{"compound": "Heusler TaCo₂Al", "method": "DFT-LDA", "remark": "doubtful", "volume [Å³/atom]": 12}
{"compound": "ZrTiMn4", "space_group": "F-43m", "method": "r²SCAN", "remark": "doubtful", "volume [Å³/atom]": 14}
{"compound": "fluorite-type PtGa2", "space_group": "Fm-3m", "system": "+1% uniaxial strain along [001]", "method": "r²SCAN", "volume [Å³/atom]": 17, "experimental value": "unstrained PtGa2 (Fm-3m): volume = 17.21 Å³/atom (diffraction)"}
{"compound": "CoNiGeSi₃", "space_group": "R3m, No. 160", "system": "uniaxial strain ε = +1.6% along [0001]", "method": "r²SCAN", "volume [Å³/atom]": 13}